Computed values

Calculations on CS2 [P42/mnm] (at 0.5 GPa) with r2SCAN+rVV10 yield a V/N of 24.7 Å3/atom. Calculations on tetragonal Sr4Cr2C [I4_1/amd] with PBEsol (remark: not the ground state) yield a V/N of 31.8 Å3/atom. With SOGGA, we obtain for orthorhombic Cs2MgGe [Cmcm] a V/N of 40.1 Å3/atom. With PBEsol, we obtain for tetragonal BaRu2SiP [I4mm] (-1% uniaxial strain along [001]) a V/N of 19.1 Å3/atom. Calculations on orthorhombic Hf2TiSiO8 [Cmm2] with PBEsol yield a V/N of 10.7 Å3/atom. With vdW-DF-C09, we obtain for hexagonal CdS [P6_3mc] a V/N of 25.1 Å3/atom. In the lab, CdS (F-43m) shows a volume of 24.81 Å³/atom (diffraction). Calculations on ferroelectric LiTaO3 [R3c] with r2SCAN-L yield a V/N of 10.5 Å3/atom. Experiment gives LiTaO3 (R3c) a volume of 10.57 Å³/atom (293 K, diffraction). Calculations on orthorhombic Hf3NiO [Cmcm] with HSE06 yield a V/N of 15.5 Å3/atom. Calculations on orthorhombic Mn5Fe3 [Cmmm] with r2SCAN (remark: doubtful) yield a V/N of 14.0 Å3/atom. Calculations on tetragonal Sr3Zn [P4/mmm] (+3% biaxial strain in the (001) plane) with vdW-DF2 yield a V/N of 44.1 Å3/atom. Calculations on tetragonal Mn2AlGa [P4/mmm] with PBEsol yield a V/N of 12.7 Å3/atom. Calculations on trigonal SrRuFeO6 [P-31c] (-3% biaxial strain in the (0001) plane) with HSE06 yield a V/N of 12.6 Å3/atom. Calculations on tetragonal CdBeZn2S4 [I-42m] with PET-OMat-S (machine-learned potential) yield a V/N of 19.8 Å3/atom. Calculations on monoclinic Ca2La2Pd2CuAg [Cm] (at 1.5 GPa) with PBEsol yield a V/N of 23.7 Å3/atom. With PBEsol, we obtain for monoclinic Na2VS2F [C2/m] (at 8 GPa) a V/N of 13.7 Å3/atom. Calculations on rhombohedral Ti4Ru [R-3m] with r2SCAN yield a V/N of 16.0 Å3/atom. Calculations on UFe3B2 [P6/mmm] (+3% biaxial strain in the (0001) plane) with CHGNet 0.3.0 (machine-learned potential) yield a V/N of 10.9 Å3/atom. As measured, unstrained UFe3B2 (P6/mmm) has a volume of 11.04 Å³/atom (diffraction). With r2SCAN+rVV10, we obtain for rhombohedral Al2B5N4As3 [R3m] a V/N of 10.8 Å3/atom. Calculations on PrTiGe [P4/nmm] with PBEsol yield a V/N of 21.1 Å3/atom. In the lab, PrTiGe (P4/nmm) shows a volume of 22.24 Å³/atom (diffraction). With rev-vdW-DF2, we obtain for trigonal HfZrTaSe6 [P3m1] (-0.5% biaxial strain in the (0001) plane) a V/N of 23.6 Å3/atom. With r2SCAN, we obtain for monoclinic CdZn4Se3Te2 [Cm] (-0.8% biaxial strain in the (001) plane) a V/N of 25.9 Å3/atom. With optPBE-vdW, we obtain for monoclinic CdSnAsSb [Cc] (-1% uniaxial strain along [001]) a V/N of 33.0 Å3/atom. With LDA, we obtain for cubic TlF [Fm-3m] a V/N of 19.6 Å3/atom. When TlF (Pma2) is measured, the volume is 21.63 Å³/atom (diffraction). With PBEsol, we obtain for monoclinic SrCaPd2In4Si2 [C2] a V/N of 21.7 Å3/atom. With r2SCAN, we obtain for monoclinic YLiGa [C2/m] (remark: doubtful: two programs disagree under PBEsol) a V/N of 20.7 Å3/atom. With r2SCAN-L, we obtain for cubic CrH3 [Pm-3m] a V/N of 5.2 Å3/atom. Calculations on trigonal Li2TiN2 [P-3m1] with r2SCAN+SOC yield a V/N of 8.7 Å3/atom. With LDA, we obtain for rock-salt YSe (at 1.5 GPa) a V/N of 22.0 Å3/atom. Experimentally, YSe (Fm-3m) at ambient pressure has a volume of 23.76 Å³/atom (diffraction). Calculations on monoclinic AlNbO4 [C2/m] (+1.6% uniaxial strain along [010]) with r2SCAN yield a V/N of 11.8 Å3/atom. Calculations on trigonal CsPbInCl6 [P312] (+1.5% biaxial strain in the (0001) plane) with r2SCAN yield a V/N of 37.2 Å3/atom. With SevenNet-l3i5 (machine-learned potential), we obtain for rhombohedral BaBi2Sc2S7 [R32] a V/N of 37.3 Å3/atom. With PET-OMat-S (machine-learned potential), we obtain for orthorhombic LaCe2In2 [Imm2] (-0.8% uniaxial strain along [100]) a V/N of 30.4 Å3/atom.